Simulation summary

With derived from AMSET without the carriers' screening of phonons (r2SCAN's bands fitted to HSE06's, with spin-orbit coupling), and from the phonons' Boltzmann equation (r2SCAN+rVV10), we obtain for S1 Si1 in Cmc21 a peak figure of merit with holes at 900 K for the lattice scaled from 300 K of 0.28.
Calculations on Mn1 Ni5 O12 Ti2 in R3 with r2SCANh yield a net magnetic moment of 0.00 μB/atom.
Calculations on O3 Pd1 Zn1 in C2/m with G0W0 from r2SCAN, with spin-orbit coupling where it matters, averaged at 300 K, over all directions yield a mean electron mass by G0W0 of 1.55 mₑ.
With Meep, on r2SCAN, we obtain for C2 N2 Sc3 Ta1 in R-3m a wire-grid extinction ratio at 248 nm of 46.4 dB and a wire-grid transmittance at 248 nm of 42 %.
With PBEsol, we obtain for RhO2 in P42/mnm a net magnetic moment of 0.00 μB/atom.
With HSE06 with spin-orbit coupling where it matters, at 300 K, we obtain for YIn11N12 in Cm (carriers: electrons) a density-of-states mass of the electrons in HSE06 of 0.11 mₑ.
Calculations on Cu3 O4 V1 in I-42m (temperature: 600, bands: hse06, doping: 21) with r2SCAN's bands fitted to HSE06's (with spin-orbit coupling) yield a band gap of the bands used, in HSE06 with spin-orbit coupling, negative for an overlap of 1.79 eV.
With r2SCAN, we obtain for Fe3 Ni1 Sb12 Yb1 in R-3 a formation energy of -0.13 eV/atom.
Calculations on natrotantite (Na2Ta4O11) with r2SCAN+U yield a formation energy of -3.09 eV/atom.
With G0W0 from r2SCAN, we obtain for Bi1 Se2 W1 in P-6m2 a lifetime of electrons at 2 eV by G0W0 of 18.5 fs, an inelastic mean free path of electrons at 2 eV by G0W0 of 6.1 nm, an inelastic mean free path of electrons at 5 eV by G0W0 of 1.8 nm, a lifetime of holes at 2 eV by G0W0 of 11.3 fs and an inelastic mean free path of holes at 2 eV by G0W0 of 5.2 nm.
Calculations on C1 N6 Ti8 in Fm-3m with r2SCAN yield a theoretical band gap of 0.00 eV.
Calculations on P2 Si7 Zn1 in I-4m2 with an optimally tuned hybrid (PBE-based, with a spin-orbit correction) yield a theoretical excess of the least direct gap over the band gap, by the optimally tuned hybrid of 0.00 eV.
With r2SCAN+rVV10, we obtain for the (312) facet of Ba4 Bi2 Te1 in I-42d a surface energy of 0.64 J/m2.
Calculations on Pt5Si3 in Fmmm with r2SCAN yield a bulk modulus of 203 GPa.
Calculations on Co3TiO8 in Immm with r2SCAN yield a density of 5.40 g/cm³, an energy above competing phases of 74 meV/atom, a cohesive energy of 5.06 eV/atom and a states at Fermi level of 0.24 per eV per atom.
With r2SCAN, we obtain for F6 Li1 Mg1 Na1 Sr1 in P21 a shear modulus of 30 GPa and a Young's modulus of 79 GPa.
Calculations on O2 Sb1 Tl1 in Pbcm with PBEsol yield a density of 7.41 g/cm³ and an energy above competing phases of -11 meV/atom.
With r2SCAN+rVV10, we obtain for Mo2SiSe2S4 in P21/m a lattice thermal conductivity along a at 300 K by the Boltzmann equation in r2SCAN of 1.35 W/(m K), a lattice thermal conductivity along b at 300 K by the Boltzmann equation in r2SCAN of 52.27 W/(m K), a lattice thermal conductivity along c at 300 K by the Boltzmann equation in r2SCAN of 41.86 W/(m K), a free path beyond which half of the heat is carried at 300 K by the Boltzmann equation in r2SCAN of 100.3 nm, a mean lattice thermal conductivity with one isotope of each element at 300 K by the Boltzmann equation in r2SCAN of 34.60 W/(m K) and a share of the heat-carrying phonons' scattering that is by four-phonon collisions at 300 K by the Boltzmann equation in r2SCAN of 2.2 %.
With r2SCAN, we obtain for Mn2 W1 in P63/mmc a mean absorption of a small sphere in water from 400 to 700 nm of 9.0 μm² per μm³.
With r2SCAN+rVV10, we obtain for the (11-22) surface of Ni2SbAs in P-6m2 (no spin) a surface energy of 1.03 J/m2.
Calculations on full-Heusler Co2FeSn with OFR2 yield a largest atomic moment of 3.05 μB, a magnetisation of 1.32 T, a size of the spin polarisation at Fermi level of 34 % and a lead of parallel spins over the best other order of 107 meV per magnetic atom. Measurements on Co2FeSn (Fm-3m) find a saturation moment per atom of 1.295 μB (film, 5 K, magnetometry).
Calculations on B1 Li1 in P63/mmc with LDA yield a reflectance at 58.4 nm by TDDFT of 4.2 %, a reflectance at 30.4 nm by TDDFT of 0.14 %, a depth of absorption at 58.4 nm by TDDFT of 25.7 nm and a depth of absorption at 30.4 nm by TDDFT of 116.6 nm.
Calculations on Al1 B2 Cr1 O6 in R-3 (temperature: 300) with Boltzmann equation in r2SCAN+U yield a mean width of the phonons, as a share of their frequency, at 300 K by the Boltzmann equation in r2SCAN+U of 0.56 % and a share of the lattice thermal conductivity that is tunnelling between modes at 300 K by the Boltzmann equation in r2SCAN+U of 0.75 %.
With HSE06, we obtain for Cu3Au3Sn4Si6P12 in R3m a formation energy of -0.17 eV/atom.
Calculations on Al3 Ga1 O11 Pb1 Pt2 in P63mc (temperature: 300) with r2SCAN yield a lattice thermal conductivity in its best direction at 300 K by the Boltzmann equation in r2SCAN of 5.09 W/(m K), a mean lattice thermal conductivity with one isotope of each element at 300 K by the Boltzmann equation in r2SCAN of 4.95 W/(m K), a share of the heat-carrying phonons' scattering that is by four-phonon collisions at 300 K by the Boltzmann equation in r2SCAN of 9.6 %, a free path beyond which half of the heat is carried at 300 K by the Boltzmann equation in r2SCAN of 15.9 nm, a lattice thermal conductivity along a at 300 K by the Boltzmann equation in r2SCAN of 5.09 W/(m K) and a lattice thermal conductivity along b at 300 K by the Boltzmann equation in r2SCAN of 5.09 W/(m K).
Calculations on NiFeF4 in Cmmm with r2SCAN+U yield a net magnetic moment of 0.33 μB/atom.
Calculations on Fe2 Ge2 Mn1 in Pmma with r2SCAN yield a shear modulus of 71 GPa and a Young's modulus of 175 GPa.
Calculations on Al2 Ba3 Si3 Zn1 in P-62m with r2SCAN+rVV10 yield a bulk modulus of 52 GPa.
With r2SCAN+rVV10, we obtain for As2 Sb1 Sn3 in I4/mmm a density of 6.88 g/cm³, an energy above competing phases of 33 meV/atom, a cohesive energy of 3.26 eV/atom and a states at Fermi level of 0.33 per eV per atom.
Calculations on O5 Sb1 Ta1 in P-1 (temperature: 300) with Boltzmann equation in PET-MAD, on a structure that the potential relaxed and DFT didn't yield a share of the lattice thermal conductivity that is tunnelling between modes at 300 K by the Boltzmann equation in a learned potential of 1.00 %, a share of the heat-carrying phonons' scattering that is by four-phonon collisions at 300 K by the Boltzmann equation in a learned potential of 3.0 %, a free path beyond which half of the heat is carried at 300 K by the Boltzmann equation in a learned potential of 80.2 nm, a lattice thermal conductivity along a at 300 K by the Boltzmann equation in a learned potential of 14.68 W/(m K), a lattice thermal conductivity along b at 300 K by the Boltzmann equation in a learned potential of 14.61 W/(m K) and a lattice thermal conductivity along c at 300 K by the Boltzmann equation in a learned potential of 22.68 W/(m K).
With r2SCAN+rVV10, we obtain for As4 Ge1 Si1 Zn2 in I-42m a volume of 21.7 Å³/atom.
Calculations on Ba1 Bi4 K1 O12 Sr2 in P1 with r2SCAN yield a density of 7.35 g/cm³, an energy above competing phases of 16 meV/atom, a cohesive energy of 4.30 eV/atom and a states at Fermi level of 0.14 per eV per atom.